When zinc-blende boron phosphide in No. 216 is calculated with PBE, the V/N is 11.7 Å³ per atom. As measured, BP (F-43m) has a volume of 11.77 Å³/atom (diffraction).

When the neutral O interstitial in NiAs-type magnesium telluride (48-atom supercell) is calculated with B3LYP, the calculated maximum gap around the Fermi energy is 2.504 eV and the calculated energy gap between occupied and unoccupied states is 2.504 eV. In experiments on undoped MgTe (phase not stated), the band gap is 3.5 eV (approximate).

When a neutral Fe-on-S antisite defect in marcasite iron disulfide in No. 58 (24-atom supercell at +2% equibiaxial strain parallel to (001), Fe-rich growth conditions) is calculated with SevenNet-0 (machine-learned potential), the E_f is 1.61 eV.

When monoclinic Zn₃CdMg₂O₆ in No. 6 is calculated with PBE, the mixing enthalpy with respect to Pm MgZnO₂ and Pm CdZnO₂ is 22.85 meV per atom.